r2SCAN meta-GGA run on LuTa3N4 (lutetium tantalum nitride) [P63/mmc] finished: density = 14.43 g/cm³, energy above competing phases = 49 meV/atom, cohesive energy = 7.41 eV/atom, states at Fermi level = 0.019 per eV per atom
r²SCAN+rVV10 run on NaCuTe (sodium copper telluride) [C2/m] finished: volume = 22.1 Å³ per atom [expt.: NaCuTe (P4/nmm): volume = 22.73 Å³/atom (diffraction)]
r2SCAN meta-GGA run on tellurium dioxide (TeO2) [Fdd2] finished: density = 5.53 g/cm³, energy above competing phases = 14 meV/atom, cohesive energy = 3.69 eV/atom [expt.: TeO2 (P41212): density = 5.9 g/cm³, cohesive energy = 3.57 eV per atom (heats of formation)]
r²SCAN+rVV10 run on BaZn(CO3)F2 [P63/m] finished: energy of formation = -2.62 eV per atom
r²SCAN+rVV10 run on iron(II) iodide (FeI2) [P42/nmc] finished: largest atomic moment = 3.39 μB, magnetisation = 0.00 T, lead of parallel spins over the best other order = -39 meV per magnetic atom [expt.: FeI2 (CdI2 type, P-3m1): ordered moment = 3.7 μB (for Fe)]
r²SCAN+rVV10 run on Sr4BiBr5 (strontium bismuth bromide) [Immm] finished: mass that the first step gives off as Br = 38.9 %
r²SCAN+rVV10 run on Li2TcI6 (lithium technetium iodide) [C2/m] finished: calculated least direct gap = 1.08 eV
DFT (PBE) run on tungsten dichloride dioxide (WO2Cl2) [Fmm2] finished: density = 3.98 g/cm³, energy above competing phases = -29 meV/atom, cohesive energy = 5.15 eV/atom [expt.: WO2Cl2 (phase not stated): density = 4.67 g/cm³]
r²SCAN+rVV10 run on KCaAs (potassium calcium arsenide) [P63/mmc] finished: energy of formation = -0.96 eV per atom
a study of an altermagnet's splitting in HSE06 (with r²SCAN+U's k-mesh correction) run on GaV2O4 (gallium vanadium oxide) [I41md] finished: mean altermagnetic splitting in HSE06 = 0.084 eV
r²SCAN+rVV10 run on Tl2SnTe2 (thallium tin telluride) [R-3m] finished: volume = 33.4 Å³ per atom
r2SCAN meta-GGA run on HfGaAl [I41/amd] finished: bulk modulus = 117 GPa